Simulation summary

At the GGA-PBEsol level, HfSiW2O10 [Pmm2] shows a V/N of 12.4 Å^3/atom. At the r²SCAN level, perovskite Sc<sub>3</sub>AlN shows a V/N of 17.2 Å^3/atom. According to rev-vdW-DF2, trigonal Te [P3<sub>2</sub>21, #154] (+1.2% uniaxial strain along [0001]) has a V/N of 34.6 Å^3/atom. Experiment gives unstrained Te (P3121) a volume of 33.99 Å³/atom (diffraction). According to GGA-PBEsol, LiNa<sub>2</sub>CuSe<sub>2</sub> [P-6m2, #187] (-1% biaxial strain in the (0001) plane) has a V/N of 19.5 Å^3/atom. According to WC, AlGa2P3 [Imm2] (at 8 GPa) has a V/N of 19.0 Å^3/atom. At the PET-OMat-S (machine-learned potential) level, K<sub>2</sub>PtH<sub>4</sub> [I4/mmm, #139] shows a V/N of 18.7 Å^3/atom. According to PET-MAD-S 1.6 (machine-learned potential), Ba<sub>3</sub>Hf<sub>3</sub>Al<sub>2</sub> [P-4m2, #115] (at 3 GPa) has a V/N of 27.1 Å^3/atom. According to SevenNet-l3i5 (machine-learned potential), ordered ZnTe<sub>0.5</sub>Se<sub>0.5</sub> [P-6m2, #187] has a V/N of 31.8 Å^3/atom. According to GGA-PBE, Y4Mn13B4 [Cmmm] has a V/N of 15.1 Å^3/atom. At the PET-OMat-S (machine-learned potential) level, TiMoN<sub>2</sub> [P3m1, #156] shows a V/N of 10.0 Å^3/atom. According to SevenNet-0 (machine-learned potential), CdCrSe<sub>2</sub> [R3m, #160] (-1% uniaxial strain along [11-20]) has a V/N of 27.1 Å^3/atom. According to GGA-PBEsol, HgAu<sub>2</sub>N [P4/mmm, #123] has a V/N of 22.0 Å^3/atom. At the GGA-PBEsol level, GeP2Te4 [I-4m2] (at 3 GPa) shows a V/N of 24.2 Å^3/atom. According to SevenNet-0 (machine-learned potential), 2H-SiC [P6<sub>3</sub>mc, #186] has a V/N of 10.5 Å^3/atom. In experiments on SiC (P63mc), the volume is 10.34 Å³/atom (diffraction). According to GGA-PBEsol, AuAg<sub>9</sub>In<sub>2</sub> [Cmmm, #65] has a V/N of 17.4 Å^3/atom. According to GGA-PBEsol, SnPbSe<sub>2</sub> [R-3m, #166] (-2.4% biaxial strain in the (10-10) plane) has a V/N of 26.7 Å^3/atom. At the GGA-PBEsol level, Sc<sub>4</sub>YN<sub>5</sub> [R-3m, #166] shows a V/N of 11.8 Å^3/atom. According to GFN1-xTB (tight binding), In5AlN6 [P31m] has a V/N of 16.5 Å^3/atom. According to PET-MAD-S 1.6 (machine-learned potential), Mg<sub>2</sub>Cd<sub>4</sub>S<sub>3</sub>Se<sub>3</sub> [P3m1, #156] has a V/N of 26.2 Å^3/atom. At the GGA-PBEsol level, YScAlN<sub>3</sub> [P3m1, #156] (-0.8% biaxial strain in the (10-10) plane) shows a V/N of 11.1 Å^3/atom. According to GGA-PBE, Cs2AgAlH6 [Fm-3m] has a V/N of 15.3 Å^3/atom. According to GGA-PBEsol, Ir2Cu [I4/mcm] (+2% biaxial strain in the (001) plane) has a V/N of 13.7 Å^3/atom. According to PET-OMat-S (machine-learned potential), ordered Sn<sub>1.5</sub>Ge<sub>0.5</sub>C [Pm, #6] has a V/N of 20.3 Å^3/atom. At the PET-OMat-S (machine-learned potential) level, WMo2 [P-3m1] (+1.5% uniaxial strain along [0001]) shows a V/N of 16.0 Å^3/atom.